Cu3AsS2Se2 (No. 42), +2.4% biaxial strain in the (100) plane, other dimensions held | DFT (LDA) | calculated E_g: 0.00 eV
Ta2W3Mo2 (R-3m) | EAM (force field) | single-crystal elastic constant C44: 112.5 GPa | isotropic Poisson ratio (VRH): 0.303 | longitudinal sound speed in the polycrystalline material: 5.070 km s⁻¹ | isotropic aggregate V_S: 2.697 km s⁻¹ | elastic Debye temperature θ_D: 353.5 K
GaNiPdSc (No. 216) | RPA@r2SCAN | heat of formation: -0.72 eV/atom
Mn2Cl2BrI (R3m), -0.5% uniaxial strain along [0001] | r2SCAN+rVV10 | average transverse strain: 0.055 %
Nb3W2Mo3 (Immm), -2% biaxial strain in the (001) plane | PET-OMat-S (machine-learned potential) | E_strain: 15.05 meV/atom | mean in-plane stress (negative in compression): -7.484 GPa
AlGa2N2As (No. 186) | r2SCAN+rVV10 | heat of formation: -0.32 eV/atom
ZrVMo2N4 (P-1) | PET-OMAD-S (machine-learned potential) | elastic Debye temperature θ_D: 727.6 K
AlRuO3 (Pm-3m) | DFT-PBEsol (remark: doubtful) | density of states within about 0.2 eV of the Fermi energy: 0.718 states/eV per atom
AlRbAsH (No. 186) | DFT (LDA) (remark: doubtful: it includes the strain energy of another functional's geometry) | heat of formation: -0.51 eV/atom
Sn2CoCu3Ag2 (No. 6), at 8 GPa | DFT-r2SCAN | density of states within about 0.2 eV of the Fermi energy: 0.453 states/eV per atom
Ir4La2Si4ON (No. 123) | MACE-MPA-0 (machine-learned potential) | bulk modulus K: 177 GPa
La2Ni3ZnSb4 (P-4m2) | MACE-MPA-0 (machine-learned potential) | atomic volume: 21.2 Å³/atom
Sc3SiS2 (No. 71), +1% biaxial strain in the (001) plane, other dimensions held | DFT-PBEsol | density of states within about 0.2 eV of the Fermi energy: 0.314 states/eV per atom | E_strain: 2.574 meV/atom | mean in-plane stress (negative in compression): 2.240 GPa
Cs2O8IBr (No. 119) | DFT-HSE06 | calculated E_g: 4.83 eV
BiHgLi (No. 63) | r2SCAN+rVV10 | mass density: 9.884 g/cc | ⟨d_NN⟩: 2.928 Å | unit-cell edge length a: 3.161 Å | unit-cell edge length b: 19.13 Å | lattice constant c: 4.628 Å | mean distance between the mercury site and the 10 closest atoms: 2.971 Å
Sn4CuCo2 (No. 12) | r2SCAN+rVV10 | density of states within about 0.2 eV of the Fermi energy: 0.665 states/eV per atom
Zn3As2 (P-3m1) | DFT-PBEsol | mass density: 6.406 g/cc | ⟨d_NN⟩: 2.563 Å | unit-cell edge length a: 3.961 Å | lattice constant c: 6.601 Å | mean distance between the arsenic site and the 7 closest atoms: 2.617 Å; vs measured: Zn3As2 (phase not stated): density = 5.53 g/cm³ (300 K)
C10H16N2Se2 (No. 2), at 1 GPa | rVV10 (remark: doubtful) | m_e*: 2.37 m_0
antifluorite Mg2Si | DFT (LDA) | atomic volume: 20.4 Å³/atom; vs measured: volume = 21.22 Å³/atom (diffraction)
CuSmO3 (No. 221) | TASK | magnetic moment: 0.95 μB/atom
Bi2CN2O2 (No. 194) | GAM | calculated E_g: 1.99 eV
InAlCo2O8 (No. 2), spins ferromagnetic | DFT-r2SCAN | atomic volume: 9.7 Å³/atom
Mo3Pt2Cu3 (R32) | DFT-r2SCAN | atomic volume: 14.5 Å³/atom
Cs2GeClBr5 (No. 107) | DFT-r2SCAN | m_e*: 0.47 m_0